Compound; Space group; System; Functional; Remark; Result; measured
Pt2SnO6; C2/m, monoclinic; nanosheet, 1L; HISS+SOC; -; "calculated smallest direct gap 4.727 eV; orientationally averaged effective hole mass (harmonic average) 2.235 m0"; -
AgSrP; P6_3/mmc, hexagonal; Ca_Sr, 1 of 18 replaced; PBEsol; -; substitution energy 0.14 eV; -
Sn2Zn2PSb3; C2, monoclinic; -; r²SCAN; doubtful; electron effective mass m* 0.03 m0; -
AgUBa3S6; R-3c, rhombohedral; -; HSE06; -; largest local magnetic moment (spin contribution) 1.113 μ_B; -
Zn2CdSSe2; I-4m2, tetragonal; -; PBEsol; -; K_0 64 GPa; -
GaZn2PtSc4; R-3m, rhombohedral; Ti_Sc (8-fold site), 1 of 16 replaced; HISS; -; density of electronic states g(E) within roughly 0.4 eV on either side of the Fermi level 0.343 states/eV per atom; -
Zr4FeCo3; I4/mmm; -; r²SCAN; -; "density 7.550 g/cm³; average nearest-neighbor distance 2.769 Å; average distance from Zr to its 8 nearest neighbors 2.774 Å"; -
NiPdZr2Ge4; Pm, monoclinic; Si_Ge (next to 3 Ge, 2 Ni, 2 Pd and 2 Zr), 1 of 16 replaced; r²SCAN; -; "lattice parameter along the a axis 5.510 Å; lattice parameter b 3.985 Å; lattice constant c 6.159 Å; avg. dopant–NN distance (9 neighbors) 2.732 Å; relative change in volume per atom -0.781 %"; -
Cd3PbSe4; I-42m, tetragonal; -; HSE06; -; calculated bandgap energy 1.83 eV; -
Ti3TaP4; C2, monoclinic; -; PBEsol; -; formation enthalpy -1.07 eV/atom; -
(100) MoGeSi surface; P4/nmm, tetragonal; d_slab = 3.4 Å; PBEsol+DMFT; -; calculated bandgap energy 0.00 eV; -
GeSi2; Pmna; -; CAM-B3LYP; doubtful: the k-points may have missed a band edge, or a crossing of bands; "calculated width of the largest electronic gap close to E_F 3.732 eV; calculated energy gap between occupied and unoccupied states 3.732 eV"; -
(110) AlRhRuSi surface; F-43m, cubic; d_slab = 8.3 Å; r²SCAN; -; work function Φ 4.92 eV; -
ZnIr4Ca2Si3; P-4m2, tetragonal; As_Si (4-fold site), 1 of 9 replaced; r²SCAN-L; -; density of electronic states g(E) within roughly 0.4 eV on either side of the Fermi level 0.365 states/eV per atom; -
Zn2AuY3; P-3m1, trigonal; -; PET-OMat-S (machine-learned potential); -; K_0 66 GPa; -
Cs2TaI6; Fm-3m; (111) surface, 19.7 Å film; optPBE-vdW; -; density of electronic states g(E) within roughly 0.2 eV on either side of the Fermi level 1.122 states/eV per atom; -
(110) In5NiRh4 surface; P4/mmm, tetragonal; d_slab = 4.4 Å; r²SCAN+rVV10; -; work function Φ 4.59 eV; -
Al3GaZn4Y2; P-4m2, tetragonal; Cd_Ga, 1 of 4 replaced; BLYP; doubtful: it includes the strain energy of another functional's geometry; substitution energy 0.22 eV; -
TlK2Cl3; Immm, orthorhombic; -; MS0; -; atomic volume 32.2 Å³/atom; -
FrAuI2Cl; I4/mmm; (100) surface, 12.2 Å film; PBEsol; -; specific surface energy 0.14 J m⁻²; -
wolframite-type nickel(II) molybdate; P2/c, monoclinic; Si_Mo, 1 of 4 replaced; r²SCAN; not the ground state; "total magnetization of the cell 6 μ_B; largest local magnetic moment (spin contribution) 1.545 μ_B"; -
AlInS2; C2/m, monoclinic; -; HSE06; -; density of electronic states g(E) within roughly 0.4 eV on either side of the Fermi level 0.041 states/eV per atom; -
DyTlSe2; R-3m; -; HISS; -; largest local magnetic moment (spin contribution) 4.816 μ_B; -
chalcopyrite-type zinc germanium diphosphide; -; Se_Ge, doped with 10% selenium; evGW0@r²SCAN; -; "calculated width of the largest electronic gap close to E_F 0.942 eV; calculated energy gap between occupied and unoccupied states 0.942 eV"; undoped ZnGeP2 (I-42d): band gap 2.05 eV (experimental pseudodirect gap quoted from Landolt-Börnstein)
Ag2ZnSiTe4; I-42m; Ge substituting for Si, 1 in 5; DD-RSH-CAM; -; "calculated width of the largest electronic gap close to E_F 0.886 eV; calculated energy gap between occupied and unoccupied states 0.886 eV"; -
Pd2LaSrAs2; Imm2, orthorhombic; -; r²SCAN; -; atomic volume 23.0 Å³/atom; -
(110) Al3CuNi4 surface; P4/mmm, tetragonal; d_slab = 10.2 Å; LDA; doubtful: it includes the strain energy of another functional's geometry; specific surface energy 2.05 J m⁻²; -
RbKAgP; Amm2; neutral P-on-Ag antisite, 32-atom cell, from the pure elements; optPBE-vdW; doubtful: it includes the strain energy of another functional's geometry; energy of formation 0.83 eV; -
(110) Zn2Mg3Sr4 surface; C2/m, monoclinic; d_slab = 17.0 Å; r²SCAN+rVV10; -; specific surface energy 0.75 J m⁻²; -
(010) Li5NBr2 surface; Immm, orthorhombic; d_slab = 14.9 Å; MACE-MPA-0 (machine-learned potential); -; specific surface energy 0.29 J m⁻²; -
(001) Sn2Zn2Y surface; Cmcm, orthorhombic; d_slab = 4.3 Å; PBEsol; -; specific surface energy 0.95 J m⁻²; -
Ag2RhF8; C2/m, monoclinic; -; PBEsol+DMFT; -; "max. long-lived d moment (PM state) 0.862 μ_B; largest equal-time local magnetic moment of any d shell 1.394 μ_B; quasiparticle mass renormalization 1.339"; -